Computed values

Calculations on cubic Ge2Pt (Fm-3m) with HSE03 yield a DOS within ~0.2 eV of EF of 0.355 states/eV per atom and a mean Fermi speed of 8.554 10⁵ m/s.
Calculations on tetragonal O4Sc4Ti (I4/m) (constrained to the Sc4TiN4 lattice) with OFR2 yield a DOS within ~0.2 eV of EF of 0.655 states/eV per atom.
Calculations on hexagonal C2HfSc (P63/mmc) with HISS yield a volume per atom of 12 Å3/atom.
With DFT (r2SCAN), we obtain for trigonal C4MoSiV2 (P3m1) (-1.5% equibiaxial strain in (0001)) a volume per atom of 11 Å3/atom.
Calculations on rhombohedral Ag2Br6Te (R-3) with HSE06+D3(BJ) yield a lowest zone-center optical phonon frequency (negative if imaginary) of 20.30 cm-1.
With DFT (LDA), we obtain for trigonal AsIn3Sb2 (P3m1) a formation energy per atom of -0.1 eV per atom.
With B3LYP, we obtain for tetragonal FeGa3 (P42/mnm) a volume per atom of 16 Å3/atom. Measurements on it find a volume of 16.12 Å³/atom (diffraction).
Calculations on rock-salt MgSe (Fm-3m) (-3% [111] uniaxial strain) with DFT (r2SCAN) (remark: without LO-TO splitting) yield a highest-frequency Γ mode without LO–TO splitting of 193 cm-1.
With DFT (PBEsol), we obtain for trigonal GeIKO6 (P312) (+2.4% [1-100] uniaxial strain) an ε(0) of 8.
Calculations on rhombohedral As2In5Sb3 (R3m) with hybrid DFT (HSE06) yield a DOS within ~0.2 eV of EF of 0.027 states/eV per atom.
With DFT (r2SCAN), we obtain for monoclinic Al2InN5Sc2 (C2/m) (-1% equibiaxial strain in (001)) a computed bandgap energy of 2.2 eV.
With PET-OMat-S (machine-learned potential), we obtain for BeCdGe2As4 (I-4) (+2% uniaxial strain along [001]) (remark: without LO-TO splitting) a highest-frequency Γ mode without LO–TO splitting of 461 cm-1.
Calculations on tetragonal PtTa2 (P4/nmm) with optB88-vdW yield a computed bandgap energy of 0.0 eV.
With hybrid DFT (HSE06), we obtain for tetragonal CaGeNi4P2 (P4/mmm) an incompressibility of 144 GPa.
Calculations on tetragonal Ba2N (P4/nmm) with vdW-DF2 yield a DOS within ~0.2 eV of EF of 0.590 states/eV per atom.
Calculations on trigonal C6Nb2Ta3V (P3m1) (constrained to the HfTa3Nb2C6 lattice) with hybrid DFT (HSE06) yield a computed bandgap energy of 0.0 eV.